Calculated properties

crystal, space group, system, theory, V/N [Å³/atom], expt.
Al1 As3 B3 Sb1, "Cm, monoclinic", -, r2SCAN meta-GGA, 17.2, -
rock-salt tin selenide, "Fm-3m, cubic", -1.2% uniaxial strain along [110], GGA-PBEsol, 26.2, unstrained SnSe (Fm-3m): volume 27.27 Å³/atom (diffraction)
Sc2SnTe4, Cmmm, -, HSE12, 29.7, -
Al5 Nb1 Ti2, "Pmmm, orthorhombic", -, GGA-PBEsol, 15.8, -